DFT results

Calculations on MgS (space group F4̄3m) with r²SCAN0 yield a calculated direct band gap of 5.64 eV.

With r²SCAN+rVV10, we obtain for wolframite-type FeO₄W an atomisation energy per atom of 6.20 eV per atom.

With HSE06+D3, we obtain for InNaO₆Te₂ (space group Pbca) a formation energy of -1.37 eV per atom.

With PET-OMat (a learned potential that was trained on PBE), at its own relaxed structure and not DFT's, we obtain for B2 LuPd a formation energy of -0.97 eV per atom.

With r²SCAN+D4, we obtain for diamond cubic Si (space group Fd-3m) a unit cell dimension a of 5.429 Å. Experiment gives Si (Fd-3m) a = 5.43 Å (298 K).

Calculations on La₂S₅Zr (space group Pnma) with RPBE yield a cell volume per atom of 22.9 Å³ per atom. Measurements on it find a volume of 21.71 Å³/atom (100 K, diffraction).

Calculations on Si₂Th₃ (space group P4/mbm) with DFT-PBEsol yield a formation energy of -0.69 eV per atom. As measured, it has a formation enthalpy of -279.6 kJ/mol (298 K).

With vdW-DF-cx, we obtain for Cl₄Cs₂Cu (space group Pnma) a bulk modulus K of 13 GPa. When it is measured, the bulk modulus is 15 GPa.

With MS2, we obtain for rock-salt CsF (space group Fm3̄m) a shear modulus of a randomly oriented polycrystal of 10.5 GPa, a polycrystalline Young's modulus E of 27.6 GPa, a ν (polycrystalline) of 0.311, an elastic stiffness c11 of 46.5 GPa, an elastic stiffness c12 of 13.3 GPa and an elastic stiffness c13 of 13.3 GPa. Experimentally, it has a shear modulus of 9.61 GPa (NaCl structure, polycrystal, 298 K, Voigt-Reuss-Hill average of single-crystal constants, from single-crystal elastic constants), a Young's modulus of 25.41 GPa (NaCl structure, polycrystal, 298 K, Voigt-Reuss-Hill average of single-crystal constants, from single-crystal elastic constants), a Poisson's ratio of 0.318 (Voigt-Reuss-Hill average of Haussühl's measured elastic constants), a C11 of 50.8 GPa (300 K) and a C12 of 15.4 GPa (rocksalt).

Calculations on B2 AlIr (space group Pm3̄m) with DFT (r2SCAN) yield a formation energy of -1.04 eV per atom. Experimentally, it has a formation enthalpy of -185.5 kJ/mol (powder, direct synthesis calorimetry).

With DFT-PBEsol, we obtain for As₂In₂Sr (space group P6₃/mmc) a calculated Eg of 0.00 eV.

With DFT-PBE, we obtain for CeSn₃ (space group Pm3̄m) a shear modulus of a randomly oriented polycrystal of 32.4 GPa, a polycrystalline Young's modulus E of 82.2 GPa, a ν (polycrystalline) of 0.269, an elastic stiffness c11 of 88.5 GPa, an elastic stiffness c12 of 44.8 GPa and an elastic stiffness c13 of 44.8 GPa. In the lab, it shows a Young's modulus of 69 GPa (nanoindentation) and a C11 of 81 GPa.

With vdW-DF-cx, we obtain for T′-CuNd₂O₄ (space group I4/mmm) a formation energy of -2.70 eV per atom.

Calculations on orthorhombic N₅Ta₃ with DFT-PBEsol yield a cell volume per atom of 12.7 Å³ per atom. Experimentally, N5Ta3 (Cmcm) has a volume of 12.82 Å³/atom (diffraction).

Calculations on GdRh (space group Pm3̄m) with r²SCAN0 yield a cell volume per atom of 20.8 Å³ per atom. Measurements on it find a volume of 20.27 Å³/atom (diffraction).

Calculations on U3Si (space group I4/mcm) with BLYP yield a formation energy of -0.18 eV per atom. Experiment gives it a formation enthalpy of -100 kJ/mol (fluorine bomb calorimetry).